First-principles data

ordered Mg0.5Hg0.5Se (space group I-42d), -1% uniaxial strain along [001] by DFT-HSE06 → theoretical bandgap energy 1.6 eV
ordered Mg0.5Zn0.5O (space group P-6m2), at 3 GPa by GW (G0W0 from PBE) → theoretical bandgap energy 3.1 eV; vs experiment: Mg0.5Zn0.5O (alloy): band gap 4.5 eV (film)
CdZnAl4O8 (space group F-43m) by DFT-HSE06 → theoretical bandgap energy 5.1 eV
Ga3B2P5 (space group R3m) by DFT-HSE06 → theoretical bandgap energy 1.3 eV
CuMgTlS2 (space group P2/c), at 1.5 GPa by DFT (LDA) → theoretical bandgap energy 1.6 eV
Zn2AgBa (space group Fm-3m), on the lattice of BaMgZn2 by optB88-vdW → theoretical bandgap energy 0.0 eV
ordered Mg0.75Hg0.25Te (space group P-43m), -1.5% uniaxial strain along [001] by DD-RSH-CAM → theoretical bandgap energy 2.3 eV
ordered Ga0.75Al0.25As (space group Cm) by DFT-HSE06 → theoretical bandgap energy 0.8 eV; vs experiment: Ga0.75Al0.25As (alloy, F-43m): band gap 1.81 eV (film, 300 K, direct, reflectivity)
ScLa4 (space group R-3m) by r²SCAN+SOC → theoretical bandgap energy 0.0 eV
AlTiN2 (space group P4/mmm) by DFT-HSE06 → theoretical bandgap energy 0.0 eV
InCu4Lu (space group F-43m), +3.6% biaxial strain in the (001) plane by HISS → theoretical bandgap energy 0.0 eV
Ba4RhAsBrCl (space group P2/m) by optB86b-vdW → theoretical bandgap energy 0.8 eV
CuBiSeTe (space group R-3m) by sX-LDA → theoretical bandgap energy 0.9 eV
ZnS (space group R3m) by DFT-r2SCAN → theoretical bandgap energy 2.7 eV; vs experiment: ZnS (phase not stated): band gap 3.7 eV (bulk)
ZnGaNO (space group Pmc21), on the lattice of ZnAlNO by DFT-r2SCAN → theoretical bandgap energy 1.9 eV
La2HfZrO7 (space group Cm), at 10 GPa by DD-PBE0 → theoretical bandgap energy 5.0 eV
Nb2Li2Se3O (space group P3m1) by DFT-HSE06 → theoretical bandgap energy 1.1 eV
silylpotassium (space group P21/m) by WC → theoretical bandgap energy 2.0 eV
RbK2P (space group Fm-3m) by DFT (LDA) → theoretical bandgap energy 1.1 eV
PtAu2Cu9 (space group P-3m1) by DFT-HSE06 → theoretical bandgap energy 0.0 eV
LaGeN2F (space group Cmcm) by vdW-DF-C09 → theoretical bandgap energy 1.3 eV
zinc orthovanadate (space group Cmce) by DFT-HSE06 → theoretical bandgap energy 4.5 eV; vs experiment: band gap 2.96 eV (powder, UV-vis absorption edge with integrating sphere)
CuInSrS3 (space group Cmcm), on the lattice of SrYCuS3 by DFT-r2SCAN → theoretical bandgap energy 0.7 eV
LiNbO3-type lithium tantalate, at 15 GPa by DFT-HSE06 → theoretical bandgap energy 5.8 eV; vs experiment: LiTaO3 (R3c) at ambient pressure: band gap 4.53 eV (powder, diffuse reflectance)